First-principles data

formula & symmetry & system & method & remark & result & measured \\
\hline
CoPtCu2(1 1 0) slab & P4mm, tetragonal & 5.6 Å film & DFT-PBEsol & - & DOS near E_F (about ±0.2 eV) 1.047 states/eV per atom; spin polarisation of the electronic states near the Fermi level -63.30 %; highest spin moment of any atom 1.921 Bohr magnetons & - \\
CsNa2SbSe4 & I-42m, tetragonal & - & PBEsol+D3(BJ) & - & calculated widest DOS gap near the Fermi level E_F 1.706 eV; calculated energy of the lowest unoccupied state relative to the highest occupied state 1.706 eV & - \\
Pt2Ag3 & P2/m & neutral Pt vacancy (next to 10 Ag and 2 Pt), 40-atom cell & DFT (r2SCAN) & - & average outward movement of the atoms coordinating the defect site -0.024 Å; max. displacement of host atoms 0.063 Å & - \\
Pt2Ni3(1 0 1) slab & I4/mmm, tetragonal & 7.9 Å film & MEAM (force field) & - & γ_surf 1.85 J/m2 & - \\
ordered GaP0.5As0.5(0 1 0) slab & P2_1/m, monoclinic & 13.7 Å film & r²SCAN+SOC & - & ionization potential (IP) 5.06 eV & - \\
MgPd2As(0 0 1) slab & Pnma, orthorhombic & 11.2 Å film & hybrid DFT (HSE06) & doubtful: it includes the strain energy of another functional's geometry & γ_surf 1.02 J/m2 & - \\
rock-salt BaO & - & As on the O site, 1 in 16 & vdW-DF-cx & - & net spin magnetization integrated over the cell 0.999 Bohr magnetons; highest spin moment of any atom 0.297 Bohr magnetons & - \\
Zr2Pt2Ga(1 0 0) slab & C2/c, monoclinic & 4.4 Å film & DFT (r2SCAN) & - & vacuum work function 3.60 eV & - \\
BaPd2Ge(11-20) slab & R-3m, rhombohedral & 6.5 Å film & DFT (r2SCAN) & - & DOS near E_F (about ±0.2 eV) 0.593 states/eV per atom & - \\
HfTiVSe6 & Cm, monoclinic & two-dimensional structure, 1 layer & r²SCAN+D3(BJ) & - & energy of cleavage 0.40 J/m2 & - \\
CsK2AsO4 & I-42m, tetragonal & - & DFT-PBEsol & - & m_e* 0.43 m_0 & - \\
Mg2Pd2Ga3 & - & slab model of the (001) surface, about 12 Å thick (on the ordered crystal's own axes), with Zn for the outermost Ga & DFT-PBEsol & - & average nearest-neighbor distance 2.567 Å; thickness t measured between outermost atomic centres 11.35 Å; substituent–host nearest-neighbor distance in the film 2.531 Å & - \\
ScCoTiSi2(0 1 0) slab & C2/m, monoclinic & 7.7 Å film & DFT (r2SCAN) & - & DOS near E_F (about ±0.2 eV) 0.884 states/eV per atom & - \\
La3Pd6Zn2Al & - & (10-10) film, about 10 Å thick (on the ordered crystal's own axes), with Y for the outermost La & hybrid DFT (HSE06) & doubtful: the cells may differ in a second way, such as a distortion that only some of them made, so their differences needn't come from the stated change & vacuum work function 3.99 eV & - \\
SrNiTeO6 & P312 & (11-20) surface, 5.0 Å film & DFT-PBEsol & - & magnetization M 0.22 Bohr magnetons per atom & - \\
Sc2MoSi2 & P4/mbm, tetragonal & Ta on the Sc site, 1 in 12 & OFR2 & - & DOS near E_F (about ±0.4 eV) 0.571 states/eV per atom & - \\
TiW4(1 0 1) slab & I4/m, tetragonal & 8.6 Å film & mBEEF & doubtful: it includes the strain energy of another functional's geometry & γ_surf 3.54 J/m2 & - \\
Hf2Ti3Al2C3 & R3m & neutral Hf vacancy (6-fold site), 40-atom cell, from the pure elements & DFT-PBEsol & - & E_f 7.93 eV & - \\
In3Ga3AlP7 & R3m, rhombohedral & Cd on the In site (site 3 of 3), 1 in 9 & WC & doubtful & net spin magnetization integrated over the cell 0.449 Bohr magnetons; highest spin moment of any atom 0.034 Bohr magnetons & - \\
Li2IrCl6 & R-3, rhombohedral & two-dimensional structure, 2 layers & hybrid DFT (HSE06) & - & ionization potential (IP) 7.91 eV & - \\
Sr3Ca3As4P2 & P-62m & Si substituting for P, 1 in 6 & DFT (r2SCAN) & doubtful & net spin magnetization integrated over the cell 0.500 Bohr magnetons; highest spin moment of any atom 0.100 Bohr magnetons & - \\
SrIr2GaSn & Cmme, orthorhombic & Sb on the Sn site, 1 in 6 & DFT (r2SCAN) & - & unit cell dimension a 6.220 Å; cell length b 6.214 Å; length of lattice vector c 10.67 Å; ⟨d⟩ from the doped site to its 5 NNs 2.609 Å; ΔV_atom/V_atom -0.231 % & - \\
NiAlNO & P4/nmm & (101) surface, 9.4 Å film & DFT (LDA) & doubtful: it includes the strain energy of another functional's geometry & γ_surf 0.92 J/m2 & - \\
CsAlCl4 & Pnma, orthorhombic & - & DFT-PBEsol & - & atomic volume 32.1 Å^3/atom & volume 32.35 Å³/atom (diffraction) \\